Sr6SnS8 (Fm-3m, cubic) | RS-DDH | theoretical band gap 2.7 eV
SnCdZn6Se8 (P-42m, tetragonal) | hybrid DFT (HSE06) | theoretical band gap 0.7 eV
BaSi2 (P4_332, cubic) | HSE12 | theoretical band gap 0.5 eV [experiment: BaSi2 (orthorhombic BaSi2 type, Pnma): band gap = 1.3 eV (300 K, indirect)]
Ti2IrB2 (P4/mbm, tetragonal) | rMS-RPBEl | theoretical band gap 0.0 eV
ordered CsAcSe0.5S1.5 (Pm, monoclinic), uniaxial [100] strain of +0.8% | hybrid DFT (HSE06) | theoretical band gap 3.4 eV
IrAsTe (Pmn2_1, orthorhombic) | rev-vdW-DF2 | theoretical band gap 0.0 eV
Ba2Sr2P2O (I4/mmm, tetragonal) | evGW0@r²SCAN | theoretical band gap 1.4 eV
AlB2PAs2 (Imm2, orthorhombic), uniaxial strain ∥ [010]: +2%, transverse dimensions constant | hybrid DFT (HSE06) | theoretical band gap 1.4 eV
NbTe2Br2 (P-1, triclinic), +1.5% equibiaxial strain in (001) | optB88-vdW | theoretical band gap 0.4 eV
HfAlSi (P3_212, trigonal) | DFT (r2SCAN) | theoretical band gap 0.0 eV
ordered Hf0.25Zr0.5Ti0.25O2 (P-42m, tetragonal), -1% equibiaxial strain in (100) | DFT (r2SCAN) | theoretical band gap 3.9 eV
MoAu6Zn (P4/mmm, tetragonal) | DFT (r2SCAN) | theoretical band gap 0.0 eV
BeHg3TeS3 (R3m, rhombohedral), uniaxial strain ∥ [1-100]: -2.4%, transverse dimensions constant | DD-r²SCANH | theoretical band gap 1.3 eV
ordered InAs0.8Sb0.2 (R3m, rhombohedral) | sX-LDA | theoretical band gap 0.0 eV
ordered NaMg0.5Zn0.5As (P-4m2, tetragonal) | hybrid DFT (HSE06) | theoretical band gap 1.1 eV
NaZn2AlSe3S (Cm, monoclinic) | hybrid DFT (HSE06) | theoretical band gap 2.8 eV
4H-Ag (P63/mmc), +2.4% uniaxial strain along [11-20] | HISS | theoretical band gap 0.0 eV [experiment: unstrained Ag (Fm-3m): band gap = 0 eV (a metal, no gap)]
Sc2GeC (R3m, rhombohedral) | hybrid DFT (HSE06) | theoretical band gap 0.0 eV
ordered AlP0.5Sb0.5 (Pmc2_1, orthorhombic) | r²SCAN0 | theoretical band gap 2.3 eV
Ni8Sn (I4/mmm, tetragonal) | HSE03 (remark: doubtful: it relaxed to a cell whose proportions differ from the given one's by over 8%) | theoretical band gap 0.0 eV
NbNi2 (Immm, orthorhombic), +2.4% equibiaxial strain in (001) | LDA (VWN) | theoretical band gap 0.0 eV
double perovskite Ba2YSbO6 | B3PW91 | theoretical band gap 5.9 eV
OsO4 (I-42m, tetragonal), at p = 6 GPa | DFT (LDA) | theoretical band gap 2.7 eV
SrZrGe2O7 (C2, monoclinic) | DFT-PBEsol | theoretical band gap 3.9 eV